Computed values

r2SCAN+SOC run on cubic BaSnO3 in Pm-3m, #221 finished: volume = 14 Å³ per atom; vs measured: volume 13.87 Å³/atom (diffraction)